DFT results

r²SCAN predicts that In4CdCaSe4S4 (F-43m, no. 216) has a r2SCAN electronic dielectric constant of 6.51.
r²SCAN predicts that indium tungsten oxide (In2W2O7) (P21/c, no. 14) has a G of 22 GPa and a modulus of elasticity of 57 GPa.
r2SCAN+rVV10 gives CdHSF (Pmn21, no. 31) an enthalpy of formation of -1.17 eV/atom.
r²SCAN predicts that a neutral Zn vacancy in Zn22Be3S24 (P1) (Zn-rich) has a formation energy E_f of 0.22 eV.
NEVPT2 gives ZnRa2TeO6 (P63mc, no. 186) a d–d excitation energy to the ³T_2(F) state of nickel(II) of 0.98 eV, a ³T1(F) crystal-field transition energy of divalent nickel of 1.66 eV and a Ni(II) ³T1(P) d–d band energy of 3.27 eV.
r²SCAN gives the (010) facet of bismuth palladium oxide (BiPdO4) (Cmmm, no. 65) a vacuum work function of 6.75 eV.
r2SCAN+rVV10 predicts that the (001) facet of intermetallic LaCu3 (P21/m, no. 11) has a surface energy γ of 0.87 J/m^2.
r²SCAN gives intermetallic Co3PtCu2 (P-3m1, no. 164) (remark: the magnetic order is undecided) a maximum on-site magnetic moment of 2.05 μ_B, a μ_0M_s of 0.98 T, an absolute spin polarisation at the Fermi level of 42 % and an energetic preference for ferromagnetism over the lowest-lying alternative ordering of 1 meV per magnetic atom.
r²SCAN predicts that Ga2ZnPbCaGeO8 (Pc, no. 7) has a computed bandgap energy of 3.99 eV.
r2SCAN+U predicts that sodium nickel oxide (Na2NiO3) (Fddd, no. 70) has a density ρ of 4.29 g/cm^3 and a signed distance to the hull of all other phases (positive above) of 30 meV per atom.
r2SCAN+rVV10 gives Y2Cu2O3HSeS (R-3m, no. 166) a total magnetic moment per atom of 0.00 μ_B/atom.
DD-r2SCANH with spin-orbit coupling predicts that zinc zirconium oxide (ZnZrO3) (R3c, no. 161) has a computed bandgap energy of 6.38 eV.
r²SCAN gives the (10-11) facet of Sc3O2Se2 (R-3m, no. 166) (remark: on (10−11), N next to Sc, H to O) a r2SCAN E_act for surface dissociation of NH3 (gas-phase initial state) of 0.09 eV, a dissociation barrier of adsorbed NH3 (r2SCAN) of 1.11 eV and an ETS for NH3 dissociation in r2SCAN of 0.09 eV.
r²SCAN gives HfCd (P-3m1) an enthalpy of formation of -0.03 eV/atom.
r2SCAN+rVV10 predicts that GaBe2Hg2CuTe6 (P21, no. 4) has a bulk modulus of 53 GPa.
r2SCAN+rVV10 gives CdCu2SiS4 (P-1, no. 2) a volume of 19.8 Å³ per atom. Measurements on CdCu2SiS4 (Pmn21) find a volume of 19.24 Å³/atom (diffraction).